First-principles data

Crystal  Space group  Functional  Result  observed
Li3 Pd2 Tl4  P-3m1  r2SCAN, quasi-harmonic to first order  r2SCAN-calculated average linear thermal expansivity at T = 300 K 30.7 ppm/K; average Grüneisen parameter at 300 K (r2SCAN) 2.46; constant-volume thermal pressure coefficient at 300 K from the r2SCAN functional 5.13 MPa/K  -
LaTaO4  C2/c  r2SCAN, quasi-harmonic to first order  r2SCAN-calculated average linear thermal expansivity at T = 300 K 9.9 ppm/K; average Grüneisen parameter at 300 K (r2SCAN) 1.61; constant-volume thermal pressure coefficient at 300 K from the r2SCAN functional 3.75 MPa/K; r2SCAN a-axis CTE at 300 K 0.5 ppm/K; coefficient of thermal expansion αb in the b direction at 300 K calculated with r2SCAN 16.2 ppm/K; coefficient of linear thermal expansion parallel to c at 300 K from DFT with the r2SCAN functional 10.4 ppm/K  LaTaO4 (layered perovskite): linear thermal expansion coefficient 5.33 10⁻⁶/K (dilatometry)
Co4 Hf1 Sc1  F-43m  r2SCAN, quasi-harmonic to first order  r2SCAN-calculated average linear thermal expansivity at T = 300 K 11.5 ppm/K; average linear thermal expansion coefficient from 300 to 1000 K calculated with r2SCAN 12.4 ppm/K; average Grüneisen parameter at 300 K (r2SCAN) 1.88; constant-volume thermal pressure coefficient at 300 K from the r2SCAN functional 5.41 MPa/K  -
Mg4 O9 V2  P-3c1  r2SCAN, quasi-harmonic to first order  r2SCAN-calculated average linear thermal expansivity at T = 300 K 10.1 ppm/K; average linear thermal expansion coefficient from 300 to 1000 K calculated with r2SCAN 12.1 ppm/K; average Grüneisen parameter at 300 K (r2SCAN) 1.63; constant-volume thermal pressure coefficient at 300 K from the r2SCAN functional 4.94 MPa/K  -
C3 Na1  P-3m1  r2SCAN+rVV10, quasi-harmonic to first order  r2SCAN-calculated average linear thermal expansivity at T = 300 K 21.9 ppm/K; average Grüneisen parameter at 300 K (r2SCAN) 1.25; constant-volume thermal pressure coefficient at 300 K from the r2SCAN functional 1.78 MPa/K  -
Ba1 Rb1 Sb1  P63/mmc  r2SCAN, quasi-harmonic to first order  r2SCAN-calculated average linear thermal expansivity at T = 300 K 23.8 ppm/K; average Grüneisen parameter at 300 K (r2SCAN) 1.63; constant-volume thermal pressure coefficient at 300 K from the r2SCAN functional 1.64 MPa/K  -
Nb3 O6 Ti1  R-3  r2SCAN, quasi-harmonic to first order  r2SCAN-calculated average linear thermal expansivity at T = 300 K 5.0 ppm/K; average linear thermal expansion coefficient from 300 to 1000 K calculated with r2SCAN 6.1 ppm/K; average Grüneisen parameter at 300 K (r2SCAN) 0.99; constant-volume thermal pressure coefficient at 300 K from the r2SCAN functional 2.39 MPa/K  -
BaMg2Si2O7  Pnma  r2SCAN, quasi-harmonic to first order  r2SCAN-calculated average linear thermal expansivity at T = 300 K 19.7 ppm/K; average Grüneisen parameter at 300 K (r2SCAN) 1.22; constant-volume thermal pressure coefficient at 300 K from the r2SCAN functional 2.59 MPa/K; r2SCAN a-axis CTE at 300 K 5.5 ppm/K; coefficient of thermal expansion αb in the b direction at 300 K calculated with r2SCAN 4.4 ppm/K; coefficient of linear thermal expansion parallel to c at 300 K from DFT with the r2SCAN functional 49.3 ppm/K  -
rhombohedral CuScO2  -  r2SCAN, quasi-harmonic to first order  r2SCAN-calculated average linear thermal expansivity at T = 300 K 3.6 ppm/K; average linear thermal expansion coefficient from 300 to 1000 K calculated with r2SCAN 5.0 ppm/K; average Grüneisen parameter at 300 K (r2SCAN) 0.60; constant-volume thermal pressure coefficient at 300 K from the r2SCAN functional 1.52 MPa/K  -
Cl4 Mg1 Na1 Rb1  Pnma  r2SCAN, quasi-harmonic to first order  r2SCAN-calculated average linear thermal expansivity at T = 300 K 33.4 ppm/K; average Grüneisen parameter at 300 K (r2SCAN) 1.12; constant-volume thermal pressure coefficient at 300 K from the r2SCAN functional 1.36 MPa/K  -
Mn3 Si4 Tc1  R3  r2SCAN, quasi-harmonic to first order  r2SCAN-calculated average linear thermal expansivity at T = 300 K 8.5 ppm/K; average linear thermal expansion coefficient from 300 to 1000 K calculated with r2SCAN 9.1 ppm/K; average Grüneisen parameter at 300 K (r2SCAN) 1.42; constant-volume thermal pressure coefficient at 300 K from the r2SCAN functional 4.14 MPa/K  -
β-Y2Si2O7  C2/m  r2SCAN, quasi-harmonic to first order  r2SCAN-calculated average linear thermal expansivity at T = 300 K 1.7 ppm/K; average linear thermal expansion coefficient from 300 to 1000 K calculated with r2SCAN 2.9 ppm/K; average Grüneisen parameter at 300 K (r2SCAN) 0.34; constant-volume thermal pressure coefficient at 300 K from the r2SCAN functional 0.74 MPa/K  linear thermal expansion coefficient 4.73 10⁻⁶/K (powder, 298.15 to 1773.15 K, high-temperature X-ray diffraction)
O8 Sn3 Zn2  C2/m  r2SCAN, quasi-harmonic to first order  r2SCAN-calculated average linear thermal expansivity at T = 300 K 5.5 ppm/K; average linear thermal expansion coefficient from 300 to 1000 K calculated with r2SCAN 6.9 ppm/K; average Grüneisen parameter at 300 K (r2SCAN) 0.80; constant-volume thermal pressure coefficient at 300 K from the r2SCAN functional 2.05 MPa/K  -
GdAlO3 perovskite  -  r2SCAN, quasi-harmonic to first order  r2SCAN-calculated average linear thermal expansivity at T = 300 K 6.8 ppm/K; average linear thermal expansion coefficient from 300 to 1000 K calculated with r2SCAN 8.5 ppm/K; average Grüneisen parameter at 300 K (r2SCAN) 1.37; constant-volume thermal pressure coefficient at 300 K from the r2SCAN functional 4.01 MPa/K  -
cubic Laves phase HfCo2  -  r2SCAN, quasi-harmonic to first order  r2SCAN-calculated average linear thermal expansivity at T = 300 K 8.7 ppm/K; average linear thermal expansion coefficient from 300 to 1000 K calculated with r2SCAN 9.2 ppm/K; average Grüneisen parameter at 300 K (r2SCAN) 1.64; constant-volume thermal pressure coefficient at 300 K from the r2SCAN functional 4.70 MPa/K  -
Cs2CaCdF6  Fm-3m  r2SCAN, quasi-harmonic to first order  r2SCAN-calculated average linear thermal expansivity at T = 300 K 15.4 ppm/K; average linear thermal expansion coefficient from 300 to 1000 K calculated with r2SCAN 16.6 ppm/K; average Grüneisen parameter at 300 K (r2SCAN) 1.28; constant-volume thermal pressure coefficient at 300 K from the r2SCAN functional 2.67 MPa/K  -
N1 O1 P1  I-43m  r2SCAN, quasi-harmonic to first order  r2SCAN-calculated average linear thermal expansivity at T = 300 K 2.6 ppm/K; average linear thermal expansion coefficient from 300 to 1000 K calculated with r2SCAN 4.9 ppm/K; average Grüneisen parameter at 300 K (r2SCAN) 0.09; constant-volume thermal pressure coefficient at 300 K from the r2SCAN functional 0.11 MPa/K  -
ZrSnO4  Cmmm  r2SCAN, quasi-harmonic to first order  r2SCAN-calculated average linear thermal expansivity at T = 300 K 3.2 ppm/K; average linear thermal expansion coefficient from 300 to 1000 K calculated with r2SCAN 4.4 ppm/K; average Grüneisen parameter at 300 K (r2SCAN) 0.77; constant-volume thermal pressure coefficient at 300 K from the r2SCAN functional 1.94 MPa/K  -
Hf1 Ni1 Ta1  P4/mbm  r2SCAN, quasi-harmonic to first order  r2SCAN-calculated average linear thermal expansivity at T = 300 K 8.5 ppm/K; average linear thermal expansion coefficient from 300 to 1000 K calculated with r2SCAN 9.0 ppm/K; average Grüneisen parameter at 300 K (r2SCAN) 1.83; constant-volume thermal pressure coefficient at 300 K from the r2SCAN functional 4.51 MPa/K  -
Ge1 Mn1 O4  Pmn21  r2SCAN, quasi-harmonic to first order  r2SCAN-calculated average linear thermal expansivity at T = 300 K 5.1 ppm/K; average linear thermal expansion coefficient from 300 to 1000 K calculated with r2SCAN 6.8 ppm/K; average Grüneisen parameter at 300 K (r2SCAN) 1.20; constant-volume thermal pressure coefficient at 300 K from the r2SCAN functional 3.68 MPa/K  -
B1 NaF  -  r2SCAN, quasi-harmonic to first order  r2SCAN-calculated average linear thermal expansivity at T = 300 K 30.5 ppm/K; average Grüneisen parameter at 300 K (r2SCAN) 1.54; constant-volume thermal pressure coefficient at 300 K from the r2SCAN functional 4.66 MPa/K  linear thermal expansion coefficient 33.13 10⁻⁶/K (300 K), Grüneisen parameter 1.57 (298.15 K, thermodynamic)
LiBiSe2  Fd-3m  r2SCAN+rVV10, quasi-harmonic to first order  r2SCAN-calculated average linear thermal expansivity at T = 300 K 28.2 ppm/K; average Grüneisen parameter at 300 K (r2SCAN) 2.09; constant-volume thermal pressure coefficient at 300 K from the r2SCAN functional 3.49 MPa/K  -
monoclinic Y2WO6  -  r2SCAN, quasi-harmonic to first order  r2SCAN-calculated average linear thermal expansivity at T = 300 K 7.4 ppm/K; average linear thermal expansion coefficient from 300 to 1000 K calculated with r2SCAN 8.6 ppm/K; average Grüneisen parameter at 300 K (r2SCAN) 1.39; constant-volume thermal pressure coefficient at 300 K from the r2SCAN functional 3.52 MPa/K  -
Cu3 In1  P63/mmc  r2SCAN, quasi-harmonic to first order  r2SCAN-calculated average linear thermal expansivity at T = 300 K 18.4 ppm/K; average Grüneisen parameter at 300 K (r2SCAN) 2.30; constant-volume thermal pressure coefficient at 300 K from the r2SCAN functional 6.63 MPa/K  -